r2SCAN run on hexagonal close-packed yttrium, without spin polarization finished: volume = 33 Å³ per atom [lab value: Y (P63/mmc): volume = 33.18 Å³/atom (diffraction)]